formula; space group; theory; remark; result; measured
ordered Si0.5Ge0.5; I-4m2; r2SCAN; without LO-TO splitting; highest phonon wavenumber at q = 0 (without LO–TO splitting) 479 1/cm; Si0.5Ge0.5 (diamond-type random alloy, Fd-3m): highest zone-centre phonon 490 cm⁻¹ (film, 300 K, Raman scattering)
FeLiN; P63mc; vdW-DF-C09; -; cell volume per atom 10.5 Å³ per atom; -